Calculated properties

ScSb₂Se₂S₂Br (C2/m, #12) by r2SCAN meta-GGA => formation energy from the elements -0.96 eV per atom
SrAgTeCl (P4/nmm, #129) by DFT (PBEsol) => mh* (harmonic average over directions) 0.467 m_0, polycrystalline shear modulus in the Voigt-Reuss-Hill approximation 11.02 GPa, E_VRH 30.32 GPa, C11 77.41 GPa, C12 25.56 GPa
Ag₂ZnO₄ (I4₁/a, #88) by r2SCAN meta-GGA => formation energy from the elements -0.44 eV per atom
Ga₂TeSe (P-6m2, #187), [11-20] axis strained uniaxially by +2.4% by HSE06+D3 => computed Eg (direct) 0.771 eV, energy relative to the unstrained structure 3.636 meV/atom, uniaxial stress σ (positive in tension) 1.877 GPa; vs experimental value: GaTe0.5Se0.5 (alloy, monoclinic, C2/m): band gap = 1.8 eV (nanostructure, photoluminescence)